Computed values

trigonal copper cadmium tin oxide (Cu2CdSnO4) [No. 149] by LDA (remark: doubtful: it includes the strain energy of another functional's geometry) => heat of formation -1.2 eV per atom
Cd3BiSbAs2 [P-6m2] by LDA => heat of formation 0.3 eV per atom
tetragonal scandium yttrium aluminum oxide (ScYAl2O6) [No. 123] by SevenNet-l3i5 (machine-learned potential) => heat of formation -3.0 eV per atom
NaTl2CoF6 [P-1] by PBE+U => heat of formation -2.4 eV per atom
tetragonal hafnium vanadium sulfide (HfVS4) [No. 115] by MACE-MPA-0 (machine-learned potential) (remark: doubtful) => heat of formation -0.9 eV per atom
BaPtSb [P-6m2] by TPSS => heat of formation -0.9 eV per atom
tetragonal Ti4Co5Ni intermetallic [No. 123] by r²SCAN (remark: doubtful) => heat of formation -0.3 eV per atom
monoclinic PbPt3S4Se4 [No. 10] by rVV10 => heat of formation -0.3 eV per atom
tetragonal Pt6AgZn intermetallic [No. 123] by GGA-PBE (remark: doubtful: it includes the strain energy of another functional's geometry) => heat of formation -0.1 eV per atom
tetragonal ordered Sn0.5Si0.5InO3 [No. 87] by LDA => heat of formation -1.8 eV per atom
tetragonal ordered Ba0.5Sr0.5ZrO3 [No. 123] by GGA-PBE => heat of formation -3.3 eV per atom
orthorhombic PNbSe4 [No. 65] by GGA-PBEsol => heat of formation -0.2 eV per atom
trigonal Sc2BN3 [No. 164] by LDA => heat of formation -1.1 eV per atom
monoclinic indium aluminum nitride (InAl2N3) [No. 8] by GGA-PBEsol (remark: doubtful: it includes the strain energy of another functional's geometry) => heat of formation -0.9 eV per atom
tetragonal ordered PbHf0.5Zr0.5O3 [No. 123] by GGA-PBE (remark: doubtful: it includes the strain energy of another functional's geometry) => heat of formation -2.5 eV per atom
hexagonal HfSi2C3 [No. 186] by GGA-PBE => heat of formation -0.1 eV per atom
tetragonal ordered Hf0.5Zr0.5Ge0.5Si0.5Se4 [No. 82] by MACE-MPA-0 (machine-learned potential) => heat of formation -0.6 eV per atom
HP3-SiS2 by LDA => heat of formation -0.7 eV per atom [experiment: SiS2 (Ibam): formation enthalpy = -250 kJ/mol (298 K, thermochemical tables)]
rhombohedral cesium platinum sulfide (CsPt2S3) [No. 166] by MACE-MPA-0 (machine-learned potential) => heat of formation -0.7 eV per atom
rhombohedral calcium palladium oxide (Ca4PdO6) [No. 167] by MACE-MPA-0 (machine-learned potential) => heat of formation -2.4 eV per atom
trigonal molybdenum zirconium carbide (MoZrC2) [No. 156] by GGA-PBE (remark: doubtful: it includes the strain energy of another functional's geometry) => heat of formation 0.0 eV per atom
hexagonal VReS2Te2 [No. 187] by PET-OMat-S (machine-learned potential) (remark: doubtful: it includes the strain energy of another functional's geometry) => heat of formation -0.3 eV per atom
rhombohedral sodium silver chloride (NaAgCl2) [No. 160] by PET-OMat-S+D3(BJ) (machine-learned potential) => heat of formation -1.2 eV per atom
tetragonal ordered In0.125Ga0.75Al0.125N [No. 111] by PET-MAD-S 1.6 (machine-learned potential) => heat of formation -0.7 eV per atom